First-principles data

## Sr5N2Se2 (C2/m)
PBEsol results
average electron effective mass: 0.23 m_0

## Co2Cu7 (P-31m)
r2SCAN results
elastic stiffness c13: 99.00 GPa
elastic stiffness c33: 302.5 GPa
elastic stiffness c44: 45.17 GPa
highest spin magnetic moment among all atomic sites: 1.856 μ_B
ν_VRH: 0.341
longitudinal wave velocity of the polycrystalline aggregate: 5.250 km/s

## BaCuZn2 (R-3m)
r2SCAN results
formation enthalpy: -0.17 eV/atom

## Ag4CuNiSn2 (Pm), uniaxial strain ε = -1% along [100]
r2SCAN results
cell volume per atom: 17.1 Å³/atom

## Lu2CN2O2 (P-3m1)
SCAN0 results
calculated bandgap energy: 6.01 eV

## SrCo3O4 (Cmmm)
PBEsol results
density of electronic states g(E) within roughly 0.2 eV on either side of the Fermi level: 0.878 states/eV per atom
spin polarisation of the electronic states near the Fermi level: -96.82 %
isotropic shear modulus μ (Hill approximation): 38.28 GPa
VRH Young's modulus: 101.0 GPa
highest spin magnetic moment among all atomic sites: 2.060 μ_B
ν_VRH: 0.319

## Rb3NbO8 (I-42m)
HSE06 results
average electron effective mass: 1.95 m_0

## SrCu4Sn2 (I4/mcm), +1.2% (001) biaxial strain
HSE06 results
calculated bandgap energy: 0.00 eV

## lead metatantalate (P4/mmm)
PBEsol results
formation enthalpy: -2.59 eV/atom

## MoCo5 (Cmmm), constrained to the FeCo5 lattice
HISS results
net magnetization: 1.53 μB/atom

## Bi4P3Se (Pm)
r2SCAN results
formation enthalpy: 0.04 eV/atom

## B2Al3AsSb4 (Cm)
PET-OMat-S+D3(BJ) (machine-learned potential) results
formation enthalpy: 0.20 eV/atom

## Co3CuN (Pm-3m)
LDA results
density of electronic states g(E) within roughly 0.2 eV on either side of the Fermi level: 1.550 states/eV per atom
spin polarisation of the electronic states near the Fermi level: -46.45 %
highest spin magnetic moment among all atomic sites: 0.732 μ_B

## C23H12F3NO6S4 (P-1)
OFR2 results
directionally averaged hole effective mass (harmonic mean): 5.742 m_0

## Ga2TeS (P-3m1), uniaxial strain ε = +1.6% along [1-100]
HSE06+D3 results
average transverse strain: -0.434 %

## Cs2RhCl5 (P4/mmm)
PBEsol results
cell volume per atom: 31.7 Å³/atom

## RhPd4Zn5 (P4/mmm), uniaxial strain ε = +3% along [001]
HSE06 results
calculated bandgap energy: 0.00 eV

## CaSn2Se3 (P-3m1)
SevenNet-0 (machine-learned potential) results
remark: without LO-TO splitting
highest Γ-point phonon frequency: 187 cm^-1

## KNaTl2Cl8 (I-4), uniaxial strain ε = -3% along [100]
GLLB-SC results
calculated lowest direct band-gap energy E_dir: 4.063 eV

## bismuth thiochloride (P3m1)
rev-vdW-DF2 results
calculated bandgap energy: 1.54 eV
expt.: BiSCl (Pnma): band gap = 1.9 eV (powder)

## ZrSnSe2S2 (P-4), +1.6% (110) biaxial strain
vdW-DF-C09 results
cell volume per atom: 27.9 Å³/atom

## infinite-layer LaNiO2
mBEEF results
remark: doubtful
cell volume per atom: 13.1 Å³/atom

## TiTaIrRu5 (Pmm2)
PET-OMat-S (machine-learned potential) results
lowest zone-center optical phonon frequency (negative if imaginary): 98.72 cm^-1

## VMnAl2 (P4/mmm), +3% biaxial strain in the (001) plane, other dimensions held
HISS results
net magnetization: 1.01 μB/atom

## LaScWO6 (P312)
PBEsol results
formation enthalpy: -3.07 eV/atom

## L12 FePd3, AFM, alternating (001) planes
MS1 results
net magnetization: 0.00 μB/atom
expt.: FePd3 (Pm-3m): saturation moment per atom = 1.09 μB (experimental moment per formula unit)

## PtCuSn6 (R-3), on the lattice of PtAgSn6
HSE06 results
bulk modulus B0: 49 GPa

## LaMgPS (R-3m)
PET-MAD-S 1.6 (machine-learned potential) results
formation enthalpy: -1.66 eV/atom

## NpAl3 (Pm-3m)
r2SCAN results
cell volume per atom: 19.0 Å³/atom

## CaAg2S2 (P-3m1), pressure: 5 GPa
r2SCAN results
onset energy of strong light absorption (abs. coeff. 10/μm): 3.356 eV
reflectance at 589 nm: 22.19 %
index of refraction at 589 nm: 2.762
k (589 nm): 0.214
index of refraction at 193 nm: 2.126
k (193 nm): 1.619

## AcRuCoO6 (P312), -1% (10-10) biaxial strain
PBEsol results
density of electronic states g(E) within roughly 0.2 eV on either side of the Fermi level: 0.503 states/eV per atom
spin polarisation of the electronic states near the Fermi level: 57.76 %
highest spin magnetic moment among all atomic sites: 1.226 μ_B
strain energy Es: 1.709 meV per atom
mean in-plane normal stress in the tension-positive convention: -1.891 GPa

## Hf5Ga2B3 (R-3m)
PBEsol results
density of electronic states g(E) within roughly 0.2 eV on either side of the Fermi level: 0.573 states/eV per atom